First-principles data

crystal; symmetry; system; theory; result; measured
calcium molybdate; P2/c; -; DFT (r2SCAN); "density 4.328 g/cm³; mean distance to the nearest neighbour 1.894 Å; lattice constant a 4.945 Å; lattice constant b 5.572 Å; lattice constant c 5.571 Å; β of the conventional cell 90.01 °"; CaMoO4 (powellite, I41/a): density 4.34 g/cm³ (natural mineral, typical average)
In₄GaAs₄P; Imm2; -; DFT (r2SCAN); "density 5.348 g/cm³; mean distance to the nearest neighbour 2.546 Å; lattice constant a 4.216 Å; lattice constant b 21.20 Å; lattice constant c 5.974 Å; mean distance from Ga to its 4 nearest neighbours 2.463 Å"; -
potassium hexafluorostannate; P-31m; -; DFT (r2SCAN); "density 3.240 g/cm³; mean distance to the nearest neighbour 2.125 Å; lattice constant a 6.108 Å; lattice constant c 4.930 Å; mean distance from the K site to its 6 nearest neighbours 2.636 Å"; -
Cs₃SO₄Br; P-43m; -; hybrid DFT (HSE06); "density 3.382 g/cm³; mean distance to the nearest neighbour 2.285 Å; lattice constant a 6.559 Å; mean distance from the Br site to its 6 nearest neighbours 3.279 Å"; -
Mg2PdAuAl; C2/c; -; DFT (r2SCAN); "density 6.985 g/cm³; mean distance to the nearest neighbour 2.608 Å; lattice constant a 8.907 Å; lattice constant b 5.491 Å; lattice constant c 8.333 Å; β of the conventional cell 117.8 °"; -
CsScBiH; P3m1; -; DFT (r2SCAN); "density 4.607 g/cm³; mean distance to the nearest neighbour 2.430 Å; lattice constant a 4.887 Å; lattice constant c 6.760 Å; mean distance from the Sc site to its first shell of neighbours 1.887 Å"; -
Ta₃NbMo₃Pt; Pmmm; -; DFT (r2SCAN); "density 13.96 g/cm³; mean distance to the nearest neighbour 2.749 Å; lattice constant a 3.258 Å; lattice constant b 4.541 Å; lattice constant c 8.996 Å; mean distance from Nb to its 8 nearest neighbours 2.812 Å"; -
Ta₄NbWC₃; P3m1; -; DFT (r2SCAN); "density 14.05 g/cm³; mean distance to the nearest neighbour 2.173 Å; lattice constant a 3.105 Å; lattice constant c 14.68 Å; mean distance from the W site to its 3 nearest neighbours 2.136 Å"; -
Ba₂CN₂F₂; P-3m1; -; DFT (r2SCAN); "density 4.162 g/cm³; mean distance to the nearest neighbour 2.042 Å; lattice constant a 4.344 Å; mean distance from the Ba site to its 7 nearest neighbours 2.733 Å"; -
Mg₃Zr₂TiPd₆; Immm; -; DFT (r2SCAN); "density 7.781 g/cm³; mean distance to the nearest neighbour 2.743 Å; lattice constant a 4.557 Å; lattice constant b 6.452 Å; lattice constant c 13.67 Å; mean distance from Zr to its 8 nearest neighbours 2.830 Å"; -
AlB₄P₅; R3m; -; DFT (r2SCAN); "density 2.821 g/cm³; mean distance to the nearest neighbour 1.998 Å; lattice constant a 3.318 Å; lattice constant c 41.70 Å; mean distance from the P site to its first shell of neighbours 2.038 Å"; -
Cd2Si2PSb2As; C2; -; hybrid DFT (HSE06); "density 4.990 g/cm³; mean distance to the nearest neighbour 2.451 Å; lattice constant a 12.80 Å; lattice constant b 6.159 Å; lattice constant c 5.988 Å; β of the conventional cell 117.3 °"; -
LaNiZnGe₂; I-4m2; -; DFT (r2SCAN); "density 7.459 g/cm³; mean distance to the nearest neighbour 2.617 Å; lattice constant a 4.186 Å; lattice constant c 10.37 Å; mean distance from the Ni site to its 4 nearest neighbours 2.464 Å"; -
tetragonal LaVO4; I41/amd; -; DFT (PBEsol); "density 4.705 g/cm³; mean distance to the nearest neighbour 1.837 Å; lattice constant a 7.429 Å; lattice constant c 6.493 Å; mean distance from La to its 8 nearest neighbours 2.489 Å"; a = 7.457, c = 6.548 Å (powder)
Ga₃AlP₃N; R3m; -; DFT (r2SCAN); "density 4.021 g/cm³; mean distance to the nearest neighbour 2.199 Å; lattice constant a 3.676 Å; lattice constant c 36.32 Å; mean distance from the N site to its 4 nearest neighbours 2.123 Å"; -
Ga₇NSb₆; I-4m2; -; DFT (r2SCAN); "density 5.683 g/cm³; mean distance to the nearest neighbour 2.536 Å; lattice constant a 4.188 Å; lattice constant c 41.07 Å; mean distance from the Sb site to its 4 nearest neighbours 2.621 Å"; -
Nb₄WCr; P4/mmm; -; DFT (r2SCAN); "density 10.15 g/cm³; mean distance to the nearest neighbour 2.739 Å; lattice constant a 3.189 Å; lattice constant c 9.766 Å; mean distance from the Nb site to its 14 nearest neighbours 2.974 Å"; -
AlIn3P2Sb2; Cm; -; hybrid DFT (HSE06); "density 4.948 g/cm³; mean distance to the nearest neighbour 2.553 Å; lattice constant a 14.26 Å; lattice constant b 4.306 Å; lattice constant c 7.521 Å; β of the conventional cell 100.3 °"; -
Li₂Be₂PSb; P4mm; -; DFT (r2SCAN); "density 3.294 g/cm³; mean distance to the nearest neighbour 2.451 Å; lattice constant a 3.827 Å; lattice constant c 6.356 Å; mean distance from the Sb site to its 4 nearest neighbours 2.486 Å"; -
CuSbS; C2/m; under 3 GPa; DFT (PBEsol); "density 6.394 g/cm³; mean distance to the nearest neighbour 2.482 Å; mean distance from the Cu site to its 7 nearest neighbours 2.442 Å"; -
Li₄AgAu₃S₄; C2/m; -; DFT (r2SCAN); "density 6.179 g/cm³; mean distance to the nearest neighbour 2.376 Å; lattice constant a 12.72 Å; lattice constant b 6.691 Å; lattice constant c 6.062 Å; β of the conventional cell 117.1 °"; -
WAu₆Sn; P4/mmm; -; DFT (r2SCAN); "density 17.11 g/cm³; mean distance to the nearest neighbour 2.857 Å; lattice constant a 4.374 Å; lattice constant c 7.530 Å; mean distance from the Au site to its 12 nearest neighbours 2.955 Å"; -
GaIn₄As₃Bi₂; R3m; -; DFT (r2SCAN); "density 6.264 g/cm³; mean distance to the nearest neighbour 2.647 Å; lattice constant a 4.441 Å; lattice constant c 54.56 Å; mean distance from the Bi site to its 4 nearest neighbours 2.816 Å"; -
Mo4Rh3Pt; Cmm2; -; DFT (r2SCAN); "density 12.59 g/cm³; mean distance to the nearest neighbour 2.696 Å; lattice constant a 5.466 Å; lattice constant b 8.840 Å; lattice constant c 4.845 Å; mean distance from the Rh site to its 12 nearest neighbours 2.745 Å"; -